Computed values

| formula | space group | case | theory | result | expt. |
|---|---|---|---|---|---|
| TiNbAlC | P-3m1 | Zr-for-Nb substitution, 25% Zr doping | r2SCAN meta-GGA | density of states within about 0.4 eV of the Fermi level 0.331 states/eV per atom | - |
| TaW2ZrS8 | Pmm2 | - | r2SCAN+D3(BJ) | density of states within about 0.4 eV of the Fermi level 0.389 states/eV per atom | - |
| Ta | Im-3m | - | DFT (PBEsol) | density of states within about 0.4 eV of the Fermi level 1.271 states/eV per atom; shear modulus (Hill average) 68.42 GPa; Young's modulus (Hill average) 185.0 GPa; elastic constant C11 285.5 GPa; elastic constant C12 169.4 GPa; elastic constant C44 76.36 GPa | shear modulus 69.2 GPa (bcc, polycrystal, 298 K), Young's modulus 186 GPa (wire), C11 266.04 GPa (bcc, single crystal, 298 K, adiabatic), C12 158 GPa (bcc, single crystal), C44 82.5 GPa (at 25 °C, by ultrasonic pulse superposition, on a single crystal) |
| Ru5Rh | Pmm2 | - | r2SCAN meta-GGA | density of states within about 0.4 eV of the Fermi level 0.870 states/eV per atom | - |
| Hf2TiC3 | P-3m1 | neutral vacant Ti site, 24-site supercell | DFT (PBE) | density of states within about 0.4 eV of the Fermi level 0.291 states/eV per atom | - |
| AgO | P42/mmc | F-for-O substitution, 1-in-16 replacement | optB88-vdW | density of states within about 0.4 eV of the Fermi level 0.503 states/eV per atom | - |
| TiNbCN | R3m | - | DFT (PBEsol) | density of states within about 0.4 eV of the Fermi level 0.348 states/eV per atom | - |
| Ta2WRu | P4/mmm | - | DFT (PBEsol) | density of states within about 0.4 eV of the Fermi level 0.539 states/eV per atom | - |